LDA predicts that MoSSe in P-3m1 (+3% uniaxial strain along [0001]) has a cell volume per atom of 18.6 Å^3/atom.
PBE+D3(BJ) predicts that GaSSeTl in P3m1 ((0001) biaxial strain, ε = +0.75%) has a cell volume per atom of 26.3 Å^3/atom.
PBEsol gives zinc silicon nitride in R3m (at 15 GPa) a cell volume per atom of 9.7 Å^3/atom.
PET-OMat-S (machine-learned potential) gives ordered BeIr2Ga0.5Al0.5 in R-3m ((0001) biaxial strain, ε = +0.8%) a cell volume per atom of 12.7 Å^3/atom.
PBE predicts that HfZrO4 in Pmmn (+0.8% uniaxial strain along [001]) has a cell volume per atom of 11.5 Å^3/atom.
PBEsol predicts that tetragonal InTe in I4/mcm has a cell volume per atom of 30.5 Å^3/atom. When InTe (Fm-3m) is measured, the volume is 29.22 Å³/atom (diffraction).
PBEsol gives magnesium nickel oxide (MgNi2O3) in P-3m1 ((0001) biaxial strain, ε = -1%) a cell volume per atom of 9.0 Å^3/atom.
PBE+D3(BJ) predicts that NbMoSe3S in P3m1 (-3% biaxial strain in the (0001) plane) has a cell volume per atom of 18.8 Å^3/atom.
r2SCAN gives KBiZr2O6 in C2/m a cell volume per atom of 18.3 Å^3/atom.
PBE predicts that β′-NbRu (under uniaxial strain of +1% in the [110] direction) has a cell volume per atom of 16.2 Å^3/atom. Experimentally, unstrained NbRu (P4/mmm) has a volume of 15.21 Å³/atom (diffraction).
PBE+D3(BJ) predicts that chromium trioxide in Ama2 has a cell volume per atom of 14.6 Å^3/atom. When it is measured, the volume is 14.71 Å³/atom (diffraction).
r2SCAN+rVV10 gives molybdomenite (lead selenite) ((001) biaxial strain, ε = +1.6%) a cell volume per atom of 15.9 Å^3/atom. In experiments on unstrained PbSeO3 (P21/m), the volume is 15.93 Å³/atom (diffraction).
PBE gives Ca2TiGeN4 in I-4 (-1% biaxial strain in the (001) plane) a cell volume per atom of 14.4 Å^3/atom.
SevenNet-l3i5 (machine-learned potential) predicts that strontium aluminum zirconium oxide (SrAl2ZrO6) in R32 has a cell volume per atom of 10.5 Å^3/atom.
SevenNet-l3i5+D3(BJ) (machine-learned potential) predicts that Ge2SiN4 in Pm (+2% biaxial strain in the (001) plane) has a cell volume per atom of 12.0 Å^3/atom.
rigid-ion Morse (force field) predicts that ordered Mg0.75Zn0.25O in Pmmm (under uniaxial strain of -1% in the [100] direction) has a cell volume per atom of 9.4 Å^3/atom.
r2SCAN predicts that ordered Ga0.5Al0.5Sb in R3m has a cell volume per atom of 29.2 Å^3/atom.
MACE-MPA-0 (machine-learned potential) gives yttrium scandium aluminum nitride (YSc2Al2N5) in R3m a cell volume per atom of 10.9 Å^3/atom.
PET-OMat-S (machine-learned potential) predicts that ScAgTi2O6 in I-42m has a cell volume per atom of 11.1 Å^3/atom.
PBEsol predicts that the V-Fe-Au compound V2FeAu in P4/mmm (at 8 GPa) has a cell volume per atom of 12.9 Å^3/atom.
r2SCAN gives ordered In0.5Ga0.5Te in I222 a cell volume per atom of 31.0 Å^3/atom.
PBE gives PtNi3Si4 in Pm a cell volume per atom of 13.1 Å^3/atom.
PBEsol predicts that tantalum ruthenium oxide (TaRuO4) in Pmmm has a cell volume per atom of 11.1 Å^3/atom.
LDA gives GeO2Zn in Cmc21 a cell volume per atom of 11.2 Å^3/atom.
PBE gives CSiTaV in R3m ((0001) biaxial strain, ε = +0.75%) a cell volume per atom of 13.1 Å^3/atom.
PBE gives O8OsSb2Ta in I-4 a cell volume per atom of 13.0 Å^3/atom.
PBE gives vanadium tantalum silicide (VTaSi4) in Amm2 a cell volume per atom of 14.2 Å^3/atom.
PBE gives purple plague (AuAl2) in Fm-3m a cell volume per atom of 18.5 Å^3/atom. In the lab, it shows a volume of 18.00 Å³/atom (diffraction).
PET-OMat-S (machine-learned potential) predicts that iron oxyfluoride in Pmn21 has a cell volume per atom of 11.6 Å^3/atom.
PET-OMat-S (machine-learned potential) gives the Ni-Cu-Al compound Ni3Cu3Al2 in P-4m2 a cell volume per atom of 11.7 Å^3/atom.
PBE+D3(BJ) gives SSeW in Cm a cell volume per atom of 18.7 Å^3/atom.
PET-OMAD-S (machine-learned potential) predicts that α-tungsten trioxide in P4/ncc ((100) biaxial strain, ε = -3%) has a cell volume per atom of 13.0 Å^3/atom. Experiment gives unstrained WO3 (P4/ncc) a volume of 13.74 Å³/atom (diffraction).